First-principles data

| compound | space group | case | observed | functional | remark | result |
|---|---|---|---|---|---|---|
| Ca3AuSn2 | P4/mmm | - | - | PBEsol | - | lowest optical phonon at the zone centre (negative if imaginary) 54.53 cm⁻¹ |
| CsRb2NbSe3Te | #8 | +1% strain applied along the [010] axis | - | MS0 | - | calculated band gap 2.16 eV |
| Tl2AgRhH6 | #164 | - | - | HSE06 | - | volume 14.7 Å³/atom |
| InAl2BP4 | #160 | at 4 GPa | - | r2SCAN | - | volume 18.7 Å³/atom |
| Ba6MgZnO8 | #155 | - | - | HSE06 | - | calculated band gap 3.44 eV |
| Hf4Si2CN | P-3m1 | - | - | r2SCAN+SOC | - | density of states within about 0.2 eV of the Fermi level 0.333 states/eV per atom |
| Ca2ZnY | P4mm | - | - | r2SCAN | - | resistivity times mean free path, ρλ (in the basal plane) 24.66 10⁻¹⁶ Ω m² |
| B19 WIr | - | (100) in-plane biaxial strain of -1.5% | - | PBEsol | - | calculated band gap 0.00 eV |
| InGaZnO4 | R3m | - | InGaZnO4 (R-3m): band gap = 3.27 eV (powder, optical gap) | B1WC | - | calculated smallest direct gap 2.664 eV |
| rock salt CaO | #225 | - | volume = 13.97 Å³/atom (293 K, diffraction) | PBEsol | - | volume 13.6 Å³/atom |
| TiN | #187 | - | - | r2SCAN | doubtful | net moment 0.37 μB/atom |
| Y2In2Se5S | #8 | uniaxially strained by -4.5% along [001], zero transverse strain | - | r2SCAN+D3(BJ) | - | energy relative to the unstrained cell 15.06 meV/atom; uniaxial stress, positive in tension -3.896 GPa |
| ordered Mg0.5Zn0.5O | #141 | - | - | PET-MAD-S 1.6+D3(BJ) (machine-learned potential) | - | volume 9.4 Å³/atom |
| Zr2GeN | #194 | - | - | r2SCAN | - | energy of formation -1.28 eV/atom |
| V4CrFe | #123 | (001) in-plane biaxial strain of +2% | - | HSE06 | - | calculated band gap 0.00 eV |
| BN | #216 | (111) in-plane biaxial strain of -0.5% | unstrained BN (cubic, F-43m): thermal conductivity = 6 W/(cm K) (polycrystal), thermal conductivity = 6 W/(cm K) (300 K), thermal conductivity = 740 W/(m K) (296 K) | PET-OMAD-S (machine-learned potential) | - | mean lattice thermal conductivity at 300 K 860.1 W/(m K); lattice thermal conductivity across the c axis at 300 K 862.7 W/(m K); lattice thermal conductivity along the c axis at 300 K 854.9 W/(m K); mean lattice thermal conductivity at 300 K with a single isotope of each element 1627 W/(m K) |